Task: estimate the PBE+U result for rhombohedral lithium iron aluminum oxide LiFe2Al3O8 in No. 160.
Answer: cell volume per atom 9.8 Å³/atom

Q: What does SevenNet-l3i5 (machine-learned potential) give for tetragonal zirconium titanium sulfide ZrTiS4 in No. 115?
A: The cell volume per atom is 20.3 Å³/atom.

Task: estimate the PBE result for trigonal Al3PAs2 in No. 156 ((11-20) plane strained biaxially by +1.5%).
Answer: cell volume per atom 23.1 Å³/atom

Q: What does PBEsol give for MnCoPdNi in Pmmm?
A: The cell volume per atom is 12.0 Å³/atom.

Task: estimate the r2SCAN result for orthorhombic cadmium zinc tin oxide CdZnSn4O10 in No. 38 ((010) plane strained biaxially by -2%).
Answer: cell volume per atom 13.4 Å³/atom

Q: What does PBE give for Sn3GeSi6 in R3m?
A: The cell volume per atom is 25.5 Å³/atom.

Task: estimate the PET-OMAD-S (machine-learned potential) result for Ag3Pt in Pm-3m (+0.75% biaxial strain in the (001) plane).
Answer: cell volume per atom 16.1 Å³/atom

Q: What does MACE-MPA-0 (machine-learned potential) give for L10 AuAg in P4/mmm (-3% uniaxial strain along [100])?
A: The cell volume per atom is 17.8 Å³/atom.

Task: estimate the GFN1-xTB (tight binding) result for monoclinic Ge4Si in No. 12 ((100) plane strained biaxially by +0.8%).
Answer: cell volume per atom 24.1 Å³/atom

Q: What does AM05 give for WZ AlAs ((10-10) plane strained biaxially by -1%)?
A: The cell volume per atom is 23.0 Å³/atom.
Experiment gives unstrained AlAs (F-43m) a volume of 22.67 Å³/atom (diffraction).

Q: What does r2SCAN give for trigonal gallium scandium nitride GaSc2N3 in No. 164?
A: The cell volume per atom is 10.8 Å³/atom.

Task: estimate the rigid-ion Morse (force field) result for monoclinic SnSi3O8 in No. 10.
Answer: cell volume per atom 9.2 Å³/atom